We ran TM on Na substituting for Mg in Mg2Sc3MnS8 in R-3m (1 in 4) (remark: doubtful: it includes the strain energy of another functional's geometry) and found that its ΔE$_{sub}$ is 1.16 eV. We ran PBEsol on Li substituting for Al (site 1 of 3) in Al$_2$Ti in Cmmm (1 in 24) and found that its ΔE$_{sub}$ is 0.73 eV. In the lab, NNp (Fm-3m) shows an ordered moment of 1.4 μB (polycrystal, for Np). We ran PBEsol on NNp in Fm$\bar{3}$m and found that its density of states N(E) averaged over approximately E$_F$ ± 0.2 eV is 1.978 states/eV per atom, its average band velocity magnitude at E$_F$ is 1.681 10⁵ m/s, its spin polarisation near the Fermi level is 69.92 % and its highest spin moment of any atom is 2.377 μB. We ran SOGGA on LuLi3Ag2 in C2/m and found that its formation energy from the elements is -0.05 eV per atom. We ran r²SCAN on Al substituting for Si in AuLaSiZn$_2$ in C2 (1 in 5) and found that its ΔE$_{sub}$ is 0.29 eV. We ran MACE-MPA-0 (machine-learned potential) on WVO4 in Pbcn (remark: not the ground state) and found that its volume per atom is 11.3 Å³/atom. When Br$_6$Ca$_2$Pb in P$\bar{3}$1m is calculated with LDA, the electron effective mass is 0.64 m₀. When a (100) slab of AsLaZr in P4/nmm (10.4 Å film) is calculated with HSE06 (remark: doubtful: it includes the strain energy of another functional's geometry), the surface energy γ is 1.31 J/m^2. We ran r2SCAN+rVV10 on a sheet of MnPdO4 in C2/m (1 layer) (remark: not the ground state) and found that its highest spin moment of any atom is 2.709 μB. We ran r²SCAN on the (11-20) surface of Ba2PtCu in R3m (8.9 Å film) and found that its mean nearest-neighbor separation is 2.821 Å, its separation of the film's two opposite outermost atomic planes is 6.759 Å and its smallest interatomic separation is 2.498 Å. We ran WC on the (001) surface of FeAuZn in P4/nmm (9.5 Å film) and found that its density of states N(E) averaged over approximately E$_F$ ± 0.2 eV is 0.621 states/eV per atom, its spin polarisation near the Fermi level is -43.54 % and its highest spin moment of any atom is 2.337 μB. We ran HSE06 on the (101) surface of W3RuIr2 in P4/mmm (10.7 Å film) and found that its theoretical band gap is 0.00 eV. We ran LDA on Ni$_2$Si$_2$Zr in I4/mmm and found that its density of states N(E) averaged over approximately E$_F$ ± 0.4 eV is 0.610 states/eV per atom. We ran PBEsol on Ir3Rh5Co8 in P3m1 and found that its formation energy from the elements is 0.08 eV per atom. We ran PBEsol on the (010) surface of Cd3Hg2STe4 in P1 (4.5 Å film) and found that its electron affinity χ is 3.62 eV. When a (001) slab of Bi$_2$SSe$_2$ in Pnma (11.5 Å film) is calculated with HSE06, the VBM depth below vacuum is 5.93 eV.